Simulation summary

Task: estimate the DFT-PBEsol result for monoclinic Sc₆ZrSnO₂ (space group Cm, monoclinic).
Answer: volume 18.0 Å³ per atom

Q: What does DFT-HSE06 give for orthorhombic Cu₂GeS₃ (space group Imm2, orthorhombic) (ε_biax = +4.5% in the (100) plane) (remark: doubtful)?
A: The calculated smallest direct gap is 0.762 eV.
As measured, unstrained Cu2GeS3 (Cc) has a band gap of 1.59 eV (exciton photoluminescence).

Q: What does r2SCAN-L give for monoclinic Ta₃Si₅Ge (space group C2, monoclinic)?
A: The volume is 14.8 Å³ per atom.

Task: estimate the r2SCAN+SOC result for tetragonal Mo₂Mn (space group I4/mmm, tetragonal) (keeping the Nb₂Mn lattice).
Answer: magnetic moment 0.86 μB per atom